compound, space group, case, measured, functional, remark, result
intermetallic Sr₃Ag₄Ga₄, #71, -, -, DFT (r2SCAN), -, elastic shear modulus 18 GPa; elastic modulus 49 GPa
thorium osmium germanide (ThOs₂Ge₂), #139, -, -, DFT (r2SCAN), -, net magnetization 0.00 μ_B/atom
1T-GeS₂, -, nonmagnetic calculation, "GeS2 (P21/c): formation enthalpy -125 kJ/mol, or -0.431 eV per atom (at 298 K, by fluorine bomb calorimetry)", r2SCAN+rVV10, -, formation energy from the elements -0.29 eV per atom
barium zirconium sulfide (Ba₆ZrS₈), #225, (311) slab, -, r2SCAN+rVV10, -, surface formation energy 0.71 J/m^2
Ca₂InAsN₄, #4, -, -, hybrid DFT (HSE06), -, formation energy from the elements -0.43 eV per atom
NaBiSe2, R-3m, -, -, DFT (r2SCAN), -, volume per atom 26.9 Å^3/atom
Sc₆Se₅S, #12, -, -, DFT (r2SCAN), -, elastic shear modulus 51 GPa; elastic modulus 128 GPa
ordered ZrI₁.₅Cl₁.₅, #38, -, -, r2SCAN+rVV10, -, density ρ 4.10 g/cm^3; decomposition energy ΔEd (compound minus competing phases) 22 meV atom⁻¹; atomisation energy per atom 4.10 eV per atom
intermetallic Y₁₂Cu₅In, #71, -, -, DFT-PBEsol, -, mean E_vac for a set of vacancies 1.47 eV
BaSeF, C2/m, -, -, r2SCAN+rVV10, -, elastic shear modulus 23 GPa; elastic modulus 60 GPa
(210)-oriented intermetallic Pd₂Ga surface, #62, -, -, DFT (r2SCAN), -, r²SCAN ΔE_ads(H) -0.56 eV; r²SCAN ΔE_ads(S) -1.15 eV; r2SCAN-calculated ΔΔE_ads(H − S) 0.59 eV
Zr₈O₂N, #164, -, -, DFT (r2SCAN), -, bulk modulus 128 GPa
LiTa3O8, Cmmm, -, -, hybrid DFT (HSE06), -, calculated smallest valence-to-conduction band separation at the same k-point 4.36 eV; calculated Eg (with SOC) 4.24 eV; density ρ 8.21 g/cm^3; decomposition energy ΔEd (compound minus competing phases) 32 meV atom⁻¹
(112)-oriented intermetallic BaPdTl₃ surface, #107, -, -, RPBE, "on the Tl side of (112), next to Ba, Pd and Tl", RPBE dissociative adsorption energy of H₂ (adjacent fragments) 0.34 eV
Nb₁₆V₁₅IO₈₀, #8, -, -, DFT (r2SCAN), -, net magnetization 0.00 μ_B/atom
Cu₃VTe₂Se₂, #35, -, -, hybrid DFT (HSE06), -, calculated smallest valence-to-conduction band separation at the same k-point 1.54 eV
CuZn2AlSe4, I-42m, -, -, hybrid DFT (HSE06), -, valence band complexity factor Nv*K* from HSE06 0.9; smallest principal hole effective mass (HSE06) 0.65 m_e; HSE06 hole effective mass along the heaviest direction 0.91 m_e; minimum vertical separation between the two highest valence bands near the VBM (HSE06) 0.04 eV; assured Nv*K* for holes (HSE06) 0.9; assured valence-band density of states effective mass at the HSE06 level 0.75 m_e
aluminum chloride (AlCl₃), #63, -, -, DFT (r2SCAN), -, elastic shear modulus 31 GPa; elastic modulus 74 GPa
NH₄ScAs₂O₇, #14, -, -, hybrid DFT (HSE06), -, net magnetization 0.00 μ_B/atom
MgGa₂SiN₄, #121, neutral N-site vacancy, -, DFT (r2SCAN), -, net magnetic moment of the vacancy supercell relative to the pristine supercell 1 μB
ZnTiN2, Pna21, V on Ti's site, -, "r2SCAN, against HSE06's band edges", -, "donor ionization energy ΔED from the conduction band edge 1.03 eV; energy of the defect's acceptor level (E_VBM = 0) 2.90 eV; ionization energy of the deepest defect level, measured from the nearer band edge 1.03 eV"
hafnium iridium nitride (HfIr₇N₁₆), #1, -, -, DFT (r2SCAN), -, formation energy from the elements 0.19 eV per atom
barium platinum antimonide (Ba₃Pt₄Sb₄), #71, (015) slab, -, r2SCAN+rVV10, -, surface formation energy 0.86 J/m^2
CdGa₂Se₂S₂, #5, -, -, r2SCAN+rVV10, -, elongation ratio of the Wulff shape 1.04; flatness of the equilibrium crystal shape 1.067
nickel silicide (Ni₂Si₃), #194, (0001) slab, -, DFT (r2SCAN), -, adsorption energy of intact H₂O (r²SCAN) -0.36 eV
(112̄0)-oriented SrTiSi₃O₉ surface, #188, -, -, DFT (r2SCAN), -, IP 7.34 eV
RhSb7Te16F48, P1, -, -, r2SCAN+rVV10, -, elastic shear modulus 9 GPa; elastic modulus 23 GPa
rhombohedral Sb₂Te₃, #166, -, "density 6.52 g/cm³ (rhombohedral, 298 K), cohesive energy 2.53 eV per atom (heats of formation)", r2SCAN+rVV10, -, density ρ 6.33 g/cm^3; atomisation energy per atom 2.75 eV per atom
Rb3KO2, C2/m, O vacancy, -, "the study of a defect (r2SCAN, against HSE06's band edges)", -, "energy to form one oxygen vacancy in the most reducing (O-poor) limit, with the Fermi level at the centre of the band gap 0.90 eV"
Bi₈ZrSi₇O₂₈, #8, -, -, r2SCANh, -, net magnetization 0.00 μ_B/atom
barium aluminum germanide (BaAl₂Ge₂), #139, "(103) slab, slab: large", -, RPBE, -, DFT (RPBE) adsorption energy for O* -0.407 eV
(201)-oriented CuSbTe surface, #62, -, -, DFT (r2SCAN), -, surface formation energy 0.36 J/m^2